Calculated properties

Crystal, Symmetry, Method, V/N [Å^3/atom], experiment
V6RhGa, Pm-3, DFT (r2SCAN), 13.4, -
Na5Cr(PO4)2F2, P-3, r2SCAN+U, 11.9, Na5Cr(PO4)2F2 (P3): volume 11.96 Å³/atom (diffraction)
ordered Hg0.5Cd0.5Se, P-4m2, r2SCAN+rVV10, 28.7, -
Ta9Cd2C9, I4/mmm, DFT (r2SCAN), 12.3, -
NaB2F7, Cmcm, r2SCAN+rVV10, 13.8, -
ThMn2Al3, P6/mmm, DFT-PBE, 17.7, -
Pb2YOF5, Imm2, DFT-PBEsol, 16.1, -
NaCu2S2, I4/mmm, DFT (r2SCAN), 17.4, -